Within r2SCAN, Ca2Pd6C (space group Fm-3m) is found to have an intrinsic resistivity at 300 K of 31.2 μΩ cm.
Within r2SCAN, the (101) surface of CuGaGeSiP4 (space group I-4) (remark: may be polar) is found to have a surface formation energy of 1.08 J/m2.
Within r²SCAN+rVV10, Cs2NaInBi2 (space group Ibam) is found to have a LTC in the direction of easiest heat flow at 300 K from the phonon Boltzmann equation at the r2SCAN level of 1.37 W/(m K).
Within HSEsol, of the electrons alone, at long wavelengths, ordered Mg0.5Zn0.5P2 (space group P41) is found to have an optical anisotropy Δn of 0.140 and a RI of 2.760.
Within HSE06, Y4Ni3ZrO14 (space group R-3m) (temperature: 300) is found to have a κph at 300 K along the most thermally conductive direction, from the BTE at the HSE06 level of 3.24 W/(m K), an average isotopically pure lattice thermal conductivity at 300 K (BTE, HSE06) of 3.02 W/(m K), a four-phonon scattering rate normalized to the total rate for heat-carrying phonons at 300 K (BTE at the HSE06 level) of 17.8 %, a cutoff MFP giving half of the total lattice thermal conductivity at 300 K by the BTE with the HSE06 hybrid functional of 15.6 nm, a lattice thermal conductivity κa at 300 K (Boltzmann transport, HSE06 hybrid functional) of 2.90 W/(m K) and a κ_lat along the b axis at 300 K from the phonon Boltzmann equation in HSE06 of 2.90 W/(m K).
ordered Hg0.125Cd0.875S2 (space group R-3) was studied in r²SCAN+rVV10, where its rigidity modulus equals 25 GPa and its Young's modulus E equals 67 GPa.
Within r2SCAN, the (-223) surface of Sc12Ti5N18 (space group P-1) is found to have a surface formation energy of 1.30 J/m2.
Within PBEsol, with the gap widened to HSE06's, FeOCl-type titanium nitride bromide (carriers: electrons) is found to have a high-frequency dielectric constant with the band gap corrected to the HSE06 value of 7.0 and a total (electronic + ionic) dielectric constant with the gap shifted to that of HSE06 of 33.9.
Mg30CdZnO32 (space group P4/mmm) was studied in r2SCAN, where its net spin moment equals 0.00 Bohr magnetons per atom.
Within revTPSS, La2RuOs3 (space group R-3m) is found to have a net spin moment of 0.00 Bohr magnetons per atom.
ordered Hg0.5Cd0.5Se0.5S0.5 (space group R3m) was studied in HSEsol, where its net spin moment equals 0.00 Bohr magnetons per atom.
bismuth selenochloride (space group Pnma) was studied in HSE06, where its theoretical direct gap Eg^dir equals 2.43 eV.
Within r²SCAN with the gap of HSE06, with independent particles, Sc3Ni2AuSiSb2 (space group P3m1) is found to have a film k at 365 nm of 2.41 and a refractive index n of the film at 365 nm of 3.39.
NiW2Se4Cl2 (space group P-3m1) was studied in r²SCAN+rVV10, where its density equals 7.39 g/cm3, its energy above the convex hull of competing phases equals 10 meV/atom and its atomisation energy per atom equals 4.68 eV/atom.
InAlO3 (space group C2/m) was studied in r2SCAN, where its a-axis lattice thermal conductivity at 300 K (r2SCAN, phonon BTE) equals 13.91 W/(m K), its lattice thermal conductivity along the b axis at 300 K (BTE, r2SCAN) equals 33.30 W/(m K), its phonon thermal conductivity along the c axis at 300 K from r2SCAN Boltzmann transport calculations equals 21.90 W/(m K), its r2SCAN BTE mean free path Λ50 at 50% thermal conductivity accumulation at 300 K equals 102.7 nm, its Tr(κL)/3 of the isotopically pure material at 300 K (BTE, r2SCAN functional) equals 23.14 W/(m K) and its proportion of heat-carrying phonon scattering due to four-phonon interactions in an r2SCAN BTE calculation at 300 K equals 4.3 %.
Within r2SCAN, B3 beryllium selenide is found to have a density of 4.25 g/cm3, an energy above the convex hull of competing phases of -939 meV/atom and an atomisation energy per atom of 4.10 eV/atom. Experiment gives it a density of 4.315 g/cm³ (sphalerite) and a cohesive energy of 725 kJ/mol (heats of formation).
ordered In0.5Ga2.5N2 (space group P3m1) was studied in r2SCAN, where its density equals 6.34 g/cm3, its energy above the convex hull of competing phases equals 128 meV/atom, its atomisation energy per atom equals 3.97 eV/atom and its total DOS at the Fermi energy equals 0.21 per eV per atom.
ordered Sr0.5Ca0.5Sn0.5Si0.5O2I (space group P-1) was studied in r2SCAN, where its bulk modulus equals 26 GPa.
Within r2SCAN, Rh3Ir5Sb8Se6S2 (space group R3) is found to have a net spin moment of 0.00 Bohr magnetons per atom.
Fe2WO6 (space group P42/mnm) was studied in r²SCAN+U, with HSE06's ε∞, where its static dielectric constant equals 44.1.
Pr2Ni2O7 (space group Fd-3m) was studied in r2SCAN, where its rigidity modulus equals 90 GPa and its Young's modulus E equals 233 GPa.
CaCdO2 (space group P4/mmm) was studied in r2SCAN, where its net spin moment equals 0.00 Bohr magnetons per atom.
Within r²SCAN+rVV10, ordered HgAs0.5P1.5 (space group Pc) (temperature: 300) is found to have a LTC in the direction of easiest heat flow at 300 K from the phonon Boltzmann equation at the r2SCAN level of 1.45 W/(m K), a Tr(κL)/3 of the isotopically pure material at 300 K (BTE, r2SCAN functional) of 1.23 W/(m K), a proportion of heat-carrying phonon scattering due to four-phonon interactions in an r2SCAN BTE calculation at 300 K of 20.8 %, a r2SCAN BTE mean free path Λ50 at 50% thermal conductivity accumulation at 300 K of 80.7 nm, an a-axis lattice thermal conductivity at 300 K (r2SCAN, phonon BTE) of 1.43 W/(m K) and a lattice thermal conductivity along the b axis at 300 K (BTE, r2SCAN) of 0.98 W/(m K).
Within r²SCAN+D4, a (10-17)-oriented surface of Bi2Po5 (space group R-3m) is found to have a vacuum work function of 4.52 eV.
gold monosulfide (space group P21/c) (temperature: 600, bands: hse06, carriers: holes, doping: 19) was studied in strained cells' levels (r²SCAN, without spin-orbit coupling), where its hole deformation potential equals 2.1 eV.
tritungsten carbide (space group R-3c) was studied in r2SCAN, where its bulk modulus equals 334 GPa.
LiNbWO6 (space group R3) was studied in r²SCANh (remark: without LO-TO splitting), where its highest Γ-point phonon frequency equals 892 cm-1.
Within HSE06, GeO2 (space group P2/m) is found to have a mean atomic volume of 9.6 Å³ per atom. Experimentally, GeO2 (P42/mnm) has a volume of 9.22 Å³/atom (diffraction).
In2AsP (space group P-4m2) (temperature: 300, mass of: P, mass: 14.0) was studied in Boltzmann equation in r²SCAN+rVV10, with P's mass set to 14, where its relative coherence contribution to the lattice thermal conductivity at 300 K (BTE, r2SCAN, one element's mass changed) equals 0.00 %, its relative weight of four-phonon processes in the scattering of heat-conducting phonons at 300 K after changing the mass of one atomic species (r2SCAN Boltzmann transport) equals 25.0 %, its mean free path above which phonons carry half of the heat at 300 K (Boltzmann transport equation, r²SCAN, altered mass for one element) equals 681.8 nm, its a-axis lattice thermal conductivity κ_lat at 300 K with mass substitution on one element (r2SCAN, phonon BTE) equals 33.09 W/(m K), its κL along b at 300 K (r2SCAN, phonon BTE, modified mass for one element) equals 33.09 W/(m K) and its c-axis lattice thermal conductivity at 300 K from the Boltzmann transport equation in r2SCAN with the atomic mass of one element altered equals 30.24 W/(m K).
Within r2SCAN, Tm2O2(O2) (space group C2/m) is found to have a bulk modulus of 174 GPa.
Within r²SCAN's bands fitted to HSE06's (with spin-orbit coupling), MgIn2SnO6 (space group R3) (temperature: 300, bands: hse06, carriers: electrons, doping: 19) is found to have a bandgap of the input band structure (HSE06 with SOC) of 3.48 eV.
Within r²SCAN+U, NiAlO2 (space group P21/m) is found to have a maximum local magnetic moment of 0.96 μ_B, a volume magnetization μ0M of 0.00 T and an energy gain of the FM state over the most stable alternative spin configuration of -26 meV per magnetic atom.